## lithium metagermanate (No. 36)
B3LYP results
calculated band gap: 5.89 eV
expt.: optical gap 6.0 eV

## RbPb2Cl5 (rubidium lead chloride) (No. 14)
r²SCANh results
calculated band gap: 4.69 eV
expt.: band gap 4.83 eV (monoclinic)

## NaCl-type strontium monosulfide, geometry optimized at the r²SCAN+rVV10 level
G0W0@HSE06 results
calculated band gap: 4.56 eV
expt.: band gap 4.1 eV

## Sm2Ti2O5S2 (No. 139)
r²SCANh results
remark: 4f levels left out
calculated band gap: 1.85 eV
expt.: band gap 2.1 eV

## half-Heusler TiNiSb, at the r2SCAN geometry
HLE17 results
calculated band gap: 0.00 eV

## Os2Si3 (Pbcn)
r2SCAN results
calculated band gap: 0.95 eV
expt.: band gap 2.3 eV (direct, approximate)

## 1T-platinum disulphide, geometry optimized at the r²SCAN+rVV10 level
G0W0@PBE results
calculated band gap: 1.02 eV
expt.: band gap 0.7 eV (powder, quoted from Hulliger)

## Cs2AgInCl6 double perovskite (Fm-3m), on the r2SCAN+rVV10 structure
HSE06 results
calculated band gap: 2.37 eV

## monoclinic samarium orthoniobate
BLYP results
remark: 4f levels left out
calculated band gap: 3.94 eV
expt.: band gap 4.95 eV (monoclinic fergusonite, powder, UV-vis diffuse reflectance)

## α-dysprosium sesquisulfide, at the r2SCAN geometry
an optimally tuned hybrid results
remark: 4f levels left out
calculated band gap: 1.83 eV
expt.: band gap 1.77 eV (orthorhombic)

## CaWO4 (I41/a)
HSE06, corrected for spin-orbit coupling results
calculated band gap: 5.79 eV

## Sb5O7I (No. 14)
HSE06 results
calculated band gap: 3.70 eV
expt.: optical gap 3.3 eV (2MC, single crystal, 298 K, optical absorption edge)

## K3B6O10Cl (R3m)
r²SCAN+D3 results
calculated band gap: 6.15 eV

## mercury(II) sulfate (No. 31)
SCAN results
calculated band gap: 1.86 eV
expt.: band gap 4.13 eV (298 K, UV-Vis-NIR transmittance)

## Li2In2SiS6 (Cc), on the r2SCAN structure
evGW0 results
calculated band gap: 4.09 eV
expt.: optical gap 3.61 eV (at an unstated temperature)

## CsSbS2 (No. 14)
revPBE+D3 results
calculated band gap: 1.80 eV

## K2Sn2S5 (potassium tin sulfide) (No. 15), geometry optimized at the r²SCAN+rVV10 level
evGW0 results
calculated band gap: 2.97 eV
expt.: band gap 2.36 eV (monoclinic)

## famatinite-type Cu3SbSe4
optB88-vdW results
calculated band gap: 0.00 eV
expt.: band gap 0.3 eV (stannite type, 298 K)

## wulfenite (PbMoO4) (I41/a)
r2SCAN results
calculated band gap: 3.00 eV

## cubic ceric oxide, at the r2SCAN geometry
LC-ωPBE results
calculated band gap: 8.67 eV
expt.: band gap 3.2 eV (cubic)

## Magnéli phase V5O9 (No. 2)
r²SCAN0 results
calculated band gap: 2.63 eV
expt.: band gap 0.2 eV

## Ba2In2Se5 (barium indium selenide) (No. 61), geometry optimized at the r²SCAN+rVV10 level
G0W0@r²SCAN results
calculated band gap: 2.83 eV

## pentasilver orthoperiodate (No. 167), at the r2SCAN geometry
DD-RSH-CAM with spin-orbit coupling results
calculated band gap: 1.61 eV
expt.: band gap 1.4 eV (optical)

## alpha-tristrontium phosphate
HSEsol results
calculated band gap: 7.50 eV